Formula & Symmetry & Method & Remark & Formation energy [eV/atom] & lab value \\
\hline
Mg2HgZn3Te6 & P3m1 & r²SCAN & - & -0.6 & - \\
GaAl3As3Sb & Cm & WC & - & -0.4 & - \\
ordered BaPdSi$_{0.5}$Ge$_{2.5}$ & No. 38 & vdW-DF2 & - & -0.5 & - \\
FeB-type ZrSi & - & TM & doubtful: it includes the strain energy of another functional's geometry & -1.1 & formation enthalpy = -37 kcal/mol (FeB type, 298 K) \\
Rh5Pt & P4/mmm & LDA & doubtful: it includes the strain energy of another functional's geometry & 0.0 & - \\
MgZn$_{2}$Se$_{3}$ & No. 186 & HSE06 & doubtful: it includes the strain energy of another functional's geometry & -1.0 & - \\
Ru3Zn & P4/mmm & HSE06 & - & 0.1 & - \\
LaZn$_{3}$ & No. 59 & SOGGA & - & -0.3 & - \\
Pd$_{6}$In$_{3}$HfGa$_{2}$ & No. 65 & GGA-PBEsol & - & -0.6 & - \\
KRhSSe & No. 160 & PET-MAD-S 1.6 (machine-learned potential) & - & -0.9 & - \\
KN$_{3}$ & No. 166 & PET-OMat-S (machine-learned potential) & - & -0.3 & KN3 (I4/mcm): formation enthalpy = -0.33 kcal/mol \\
Zr2TiRh9 & P-3m1 & GGA-PBEsol & - & -0.7 & - \\
Zr$_{2}$Al$_{3}$ & No. 43 & HSE06 & - & -0.6 & formation enthalpy = -298 kJ/mol (orthorhombic Al3Zr2 type (oF40), 298 K, solution calorimetry in liquid Al) \\
wurtzite BeS & - & GGA-PBEsol & - & -1.1 & BeS (zincblende, F-43m): formation enthalpy = -56 kcal/mol (298.15 K, solution calorimetry) \\
Ca3MgO & Pm-3m & WC & doubtful: it includes the strain energy of another functional's geometry & -1.2 & - \\
ordered CdS$_{0.2}$Te$_{0.8}$ & No. 82 & WC & doubtful: it includes the strain energy of another functional's geometry & -0.4 & - \\
ordered Cu$_{3}$Sn$_{0.5}$Ge$_{0.5}$ & No. 187 & r2SCAN-L & - & 0.1 & - \\
Be$_{2}$Cd$_{3}$SSe$_{4}$ & No. 44 & PET-MAD-S 1.6 (machine-learned potential) & - & -0.8 & - \\
Ta$_{5}$Si & No. 166 & GGA-PBEsol & - & -0.1 & Ta5Si (phase not stated): formation enthalpy = -135 kJ/mol (298 K) \\
CuAlSe2 & R3m & r2SCAN+D3(BJ) & - & -0.6 & - \\
YAlSi$_{2}$ & No. 164 & LDA & doubtful: it includes the strain energy of another functional's geometry & -0.5 & - \\
ordered Zr$_{2}$Se$_{0.5}$S$_{0.5}$ & No. 187 & HSE06 & doubtful: it includes the strain energy of another functional's geometry & -1.1 & - \\
In3Sn2PbSb3 & R3 & LDA & doubtful: it includes the strain energy of another functional's geometry & 0.0 & - \\
MnCuZn6 & P4/mmm & HSE06 & - & 0.0 & - \\
Rb$_{2}$MgH$_{4}$ & No. 139 & r2SCAN-L & - & -0.3 & - \\
Hf$_{3}$S$_{5}$Se & No. 8 & r2SCAN+rVV10 & doubtful: it includes the strain energy of another functional's geometry & -1.8 & - \\
MoCo$_{2}$ & No. 71 & RPA@PBEsol & doubtful: it includes the strain energy of another functional's geometry & 0.1 & - \\
Sr$_{2}$Cu$_{2}$HfSe$_{5}$ & No. 12 & r²SCAN & - & -1.5 & - \\
Ga4PAsSb2 & Amm2 & LDA & - & -0.2 & - \\
VCr2SiC4 & P3m1 & MACE-MPA-0 (machine-learned potential) & - & 0.2 & - \\
Ba2HFCl2 & P-4m2 & RPA@r2SCAN & - & -2.7 & - \\
InGaAlSb$_{3}$ & No. 8 & MACE-MPA-0 (machine-learned potential) & - & -0.1 & - \\